B₃N₂P in C222, #21, neutral antisite phosphorus on the boron sublattice (PB) (next to 3 N and 1 P), supercell of 24 atoms by SCAN+rVV10 → calculated max. energy gap near EF 1.594 eV, calculated highest occupied to lowest unoccupied eigenvalue gap 1.594 eV
WSe₂ in P6̄m2, #187, tantalum incorporated on the tungsten sublattice (TaW) (site 1 of 3), 1 in every 12 substituted by DFT (LDA) → calculated max. energy gap near EF 0.802 eV, calculated highest occupied to lowest unoccupied eigenvalue gap 0.000 eV [experimental value: WSe2 (P-6m2): optical gap 1.65 eV (film, 1 layer, A exciton absorption peak)]
ramsdellite TiO₂ in Pnma, #62, tungsten incorporated on the titanium sublattice (WTi), 1 in every 8 substituted by B3LYP → calculated max. energy gap near EF 2.684 eV, total magnetic moment per cell 2 μB [experimental value: undoped TiO2 (anatase, I41/amd): band gap 3.2 eV (bulk)]
MgCd2ZnO4 in P2/m, neutral Cd-on-Mg antisite, 32-atom cell by DFT-HSE06 → calculated max. energy gap near EF 1.847 eV, calculated highest occupied to lowest unoccupied eigenvalue gap 1.847 eV
ordered Mg₀.₈₇₅Zn₀.₁₂₅O in Cm, #8 by vdW-DF-cx → calculated max. energy gap near EF 2.982 eV, calculated highest occupied to lowest unoccupied eigenvalue gap 2.982 eV
CaHfSiO5 in C2/c by DFT-HSE06 → calculated max. energy gap near EF 6.676 eV, calculated highest occupied to lowest unoccupied eigenvalue gap 6.676 eV
RbTlBr3 in R-3, Ba substituting for Rb, 1 in 6 by DFT-HSE06 → calculated max. energy gap near EF 1.941 eV, calculated highest occupied to lowest unoccupied eigenvalue gap 0.000 eV
SnThRb₂S₄ in P2/m, #10, neutral sulfur vacancy (VS) (next to 1 Sn and 2 Th), supercell of 32 atoms by HISS → calculated max. energy gap near EF 1.226 eV, calculated highest occupied to lowest unoccupied eigenvalue gap 1.226 eV
Zn₆MgS₃Te₄ in Cm, #8, arsenic incorporated on the tellurium sublattice (AsTe) (site 3 of 4), 1 in every 12 substituted by DFT-HSE06 → calculated max. energy gap near EF 1.724 eV, calculated highest occupied to lowest unoccupied eigenvalue gap 0.000 eV
ordered Sc₀.₂In₀.₈N in Cm, #8 by DD-RSH-CAM → calculated max. energy gap near EF 1.495 eV, calculated highest occupied to lowest unoccupied eigenvalue gap 1.495 eV
breyite (CaSiO₃), bismuth incorporated on the calcium sublattice (BiCa) (site 1 of 3), 1 in every 6 substituted by HISS → calculated max. energy gap near EF 3.577 eV, calculated highest occupied to lowest unoccupied eigenvalue gap 2.310 eV, total magnetic moment per cell 1 μB, highest spin magnetic moment among all atomic sites 0.245 μB
GaCsBr₄ in Pnma, #62, neutral bromine vacancy (VBr) (site 1 of 3), supercell of 24 atoms by DFT-PBEsol → calculated max. energy gap near EF 1.437 eV, calculated highest occupied to lowest unoccupied eigenvalue gap 0.530 eV
Sn₂TlBr₅ in Fmmm, #69, germanium incorporated on the tin sublattice (GeSn), 1 in every 8 substituted by AM05 (remark: doubtful: the cells may differ in a second way, such as a distortion that only some of them made, so their differences needn't come from the stated change) → calculated max. energy gap near EF 2.425 eV, calculated highest occupied to lowest unoccupied eigenvalue gap 2.425 eV
Bi₂S₃O₁₂ in C2/c, #15, selenium incorporated on the sulfur sublattice (SeS) (site 1 of 2), 1 in every 6 substituted by DD-RSH-CAM → calculated max. energy gap near EF 7.658 eV, calculated highest occupied to lowest unoccupied eigenvalue gap 7.658 eV
ScSbSe₂Te, sulfur incorporated on the tellurium sublattice (STe) (next to 3 Sb) in a sheet, 1 in every 6 substituted by DFT-PBEsol → calculated max. energy gap near EF 0.788 eV, calculated highest occupied to lowest unoccupied eigenvalue gap 0.788 eV
InBi₂Se₄I in C2/m, #12 by DFT-r2SCAN → calculated max. energy gap near EF 1.442 eV, calculated highest occupied to lowest unoccupied eigenvalue gap 1.442 eV